compound & symmetry & system & theory & remark & ΔE$_{f}$ [eV per atom] & measured \\
\hline
ordered InP$_{0.4}$As$_{0.6}$ & R3m & - & MACE-MPA-0+D3(BJ) (machine-learned potential) & - & -0.18 & - \\
Li6NbAsO8 & P2 & - & PBE & doubtful: it includes the strain energy of another functional's geometry & -2.09 & - \\
La2YSc3O9 & P3m1 & - & LDA & doubtful: it includes the strain energy of another functional's geometry & -3.70 & - \\
La$_{4}$TiCAs$_{4}$ & P$\bar{6}$m2 & - & PBE & doubtful: it includes the strain energy of another functional's geometry & -0.69 & - \\
monoclinic CoGe & C2/m & - & LDA & - & -0.24 & - \\
Li$_{2}$NbBiO$_{6}$ & R$\bar{3}$ & - & MACE-MPA-0 (machine-learned potential) & - & -1.97 & - \\
InB$_{4}$As$_{5}$ & R3m & - & LDA & - & 0.07 & - \\
ZrNbH$_{4}$ & R$\bar{3}$m & - & PBEsol & - & -0.49 & - \\
w-BN & P6$_{3}$mc & - & r2SCAN & doubtful: it includes the strain energy of another functional's geometry & -1.30 & formation enthalpy = -263.2 kJ/mol (powder, 298.15 K, fluorine bomb calorimetry) \\
NbW2GeSi5 & Cm & - & PET-OMat-S (machine-learned potential) & - & -0.32 & - \\
Mn$_{3}$Sn & P6$_{3}$/mmc & - & PET-OMat-S (machine-learned potential) & - & 0.08 & - \\
Ba$_{2}$SrZr$_{3}$O$_{9}$ & P4/mmm & - & PBE & - & -3.27 & - \\
ZrFePdSi2 & I-4m2 & - & PBE & - & -0.68 & - \\
ordered Ge$_{0.5}$Sn$_{0.5}$I$_{2}$ & - & sheet & SCAN & doubtful: it includes the strain energy of another functional's geometry & -0.55 & - \\
Au$_{2}$PbP$_{2}$ & Cmcm & - & PBE & - & -0.17 & - \\
Ge$_{2}$Bi$_{2}$Te$_{5}$ & Cm & - & LDA & doubtful: it includes the strain energy of another functional's geometry & -0.05 & Ge2Bi2Te5 (P-3m1): formation enthalpy = -210 kJ/mol (powder, 298 K, EMF of concentration cells) \\
AgMnAsS$_{3}$ & Cc & - & MACE-MPA-0 (machine-learned potential) & not the ground state & -0.27 & - \\
InAlSb2 & R3m & - & LDA & - & -0.12 & - \\
ZrWMo$_{2}$S$_{8}$ & Pmm2 & - & PBEsol & doubtful: it includes the strain energy of another functional's geometry & -1.00 & - \\
Hf$_{4}$Nb$_{3}$ & Imm2 & - & LDA & - & 0.16 & - \\
Bi$_{2}$MnAlO$_{6}$ & Amm2 & - & PBEsol & - & -1.82 & - \\
InGaScAlSe$_{6}$ & R3 & - & PBE & doubtful: it includes the strain energy of another functional's geometry & -0.80 & - \\
Pb$_{2}$ZrSiO$_{6}$ & Amm2 & - & PBE & - & -2.26 & - \\
Pt3Cd3In2 & Pmm2 & - & MACE-MPA-0 (machine-learned potential) & - & -0.20 & - \\